With r2SCAN0, we obtain for rutile FeF2 (P42/mnm) (on the lattice of MnF2) a calculated band gap Eg of 4.51 eV.

With Tersoff (force field), we obtain for ZB gallium(III) arsenide (sheared by +2.25% between the [110] and [001] axes) a frequency of the lowest Γ-point optical mode (negative values denote imaginary frequencies) of 348.4 1/cm.

With rev-vdW-DF2, we obtain for NbMoN2 (P-6m2, no. 187) (under an applied pressure of 10 GPa) a DOS near EF (about ±0.2 eV) of 0.379 states/eV per atom.

With PBE, we obtain for Pd2GeBi (Cm, no. 8) (under an applied pressure of 7.5 GPa) a lattice parameter a of 6.876 Å, a lattice constant b of 8.341 Å, a lattice parameter c of 5.346 Å, a crystal density of 11.25 g/cm³, an average nearest-neighbor distance ⟨dNN⟩ of 2.688 Å and a min. Ge–1NN distance of 2.623 Å.

Calculations on ThPd2H2 (P6/mmm, no. 191) (keeping the ThNi2H2 lattice) with PBEsol yield a frequency of the lowest Γ-point optical mode (negative values denote imaginary frequencies) of -44.41 1/cm.

With HSE06, we obtain for CsLuTi2O6 (Amm2) a calculated lowest direct band-gap energy E_dir of 4.837 eV.

In experiments on unstrained Ag2ZnC4N4S4 (C2/c), the volume is 19.50 Å³/atom (178 K, diffraction). With PET-OMat-S (machine-learned potential), we obtain for Ag2ZnC4N4S4 (C2/c, no. 15) ([100] axis strained uniaxially by +0.75%) an average volume per atom of 22.5 Å³ per atom.

With LDA, we obtain for Sn3GeTe3Se (R3m) (-1% biaxial strain in the (0001) plane) a calculated band gap Eg of 0.00 eV.

Measurements on unstrained AgCuSe (Pmmn) find a volume of 17.57 Å³/atom (diffraction). With PBEsol, we obtain for AgCuSe (P4/nmm) (+1% uniaxial strain along [110]) an average volume per atom of 16.9 Å³ per atom.

Experiment gives YTaO4 (P2/c) a volume of 12.25 Å³/atom (diffraction). With PBE, we obtain for M'-yttrium tantalate an average volume per atom of 12.6 Å³ per atom.

With B3LYP, we obtain for Sc2GaAlS6 (R3) a calculated lowest direct band-gap energy E_dir of 3.246 eV.

Calculations on Ca4FeTaO8 (Cmmm) with PBEsol yield a net spin moment of 0.07 μ_B/atom.